| Crystal | Symmetry | Case | Theory | Average volume per atom [Å³/atom] | experiment |
|---|---|---|---|---|---|
| Sn₄Sb₂Te | R3̄m | - | r2SCAN+rVV10 | 30 | - |
| YSnSi | Cmcm | - | r2SCAN | 23 | - |
| Sn5O8 | Pca21 | - | r2SCAN+rVV10 | 14 | - |
| NaGd₂O₂ | I4/mmm | - | r2SCAN+rVV10 | 25 | - |
| Mn3Ni9Cd8In | Pm | - | r2SCAN | 17 | - |
| Li₃Zr₄O₂ | P3̄m1 | - | r2SCAN | 18 | - |
| Bi7O8(SO4)3 | P1 | - | r2SCAN | 13 | - |
| Hf₂ZrIn₂N₂ | P6₃/mmc | non-spin-polarized | r2SCAN | 17 | - |
| LuNb₃O₆ | P6₃22 | - | r2SCAN | 12 | - |
| ThRu₃ | P6₃/mmc | - | r2SCAN | 17 | - |
| ZrWMo | Imma | - | r2SCAN | 18 | - |
| Zn₄GeTe₅ | Imm2 | - | r2SCAN+rVV10 | 30 | - |
| W₂MoTe₆ | Cmcm | - | optB86b-vdW | 25 | - |
| Lu₁₅CuTi₇WO₄₀ | P1 | - | r2SCANh | 14 | - |
| Ba₂SF₂ | P3̄m1 | - | r2SCAN | 25 | - |
| MnTe | F-43m | - | r2SCAN+rVV10 | 31 | MnTe (P63/mmc): volume 25.20 Å³/atom (diffraction) |
| CsPd₂Sb₂ | C2/m | - | r2SCAN | 31 | - |
| Sc6Ge7Br | Cmcm | - | r2SCAN+rVV10 | 19 | - |
| KAlSi₃CS₆ | R3m | - | r2SCAN+rVV10 | 19 | - |
| SnGeClF₃ | Aem2 | - | r2SCAN+rVV10 | 19 | - |
| Hf₃Te₂ | I4/mmm | - | optB86b-vdW | 24 | - |
| LiMgPtGa | P3̄m1 | - | r2SCAN+rVV10 | 16 | - |
| LaTi₂₆Tc₂₇ | Pm3̄m | - | r2SCAN | 15 | - |
| Sr₁₅Ti₁₆SnO₄₈ | R3 | - | HSE06 | 12 | - |
| W₁₈MoS₃₅ | P3m1 | - | r2SCAN+rVV10 | 18 | - |
| BiRhSe | P2₁3 | - | r2SCAN+rVV10 | 21 | - |
| Ga₅SbAs₄ | P2₁ | - | r2SCAN+rVV10 | 24 | - |
| Ge4Se7F2 | C2 | - | r2SCAN+rVV10 | 26 | - |
| ZrCoBi | F4̄3m | - | r2SCAN | 20 | - |
| P2O3 | P21 | - | HSE06+D3 | 14 | P2O3 (P21/m): volume 16.60 Å³/atom (diffraction) |
| inverse spinel nickel ferrite | Imma | - | r2SCAN | 10 | - |
| Tl₂NbSe₂ | R3m | - | r2SCAN+rVV10 | 24 | - |